Calculated properties

## C₆H₉KO₈ (#4)
r²SCAN+rVV10 results
V/N: 8.8 Å3/atom
experimental value: volume = 9.23 Å³/atom (296 K, diffraction)

## Sm3NiGaS7 (P63)
r2SCAN meta-GGA results
spacing between the uppermost valence band and the next one of like spin: 0.00 eV

## Lu₂CuO₄ (#139)
r²SCAN+U results
Lu 5d orbital occupancy per atom: 1.2
occupied Lu 5d band center relative to the valence band maximum: -3.14 eV
Lu 4f orbital occupancy per atom: 14
occupied Lu 4f band center relative to the valence band maximum: -2.30 eV
Cu 3d orbital occupancy per atom: 9.2
occupied Cu 3d band center relative to the valence band maximum: -3.99 eV

## SrFe₄Sn₆ (#42)
r2SCAN meta-GGA results
net spin magnetic moment including spin–orbit interaction: 9.97 μB per formula unit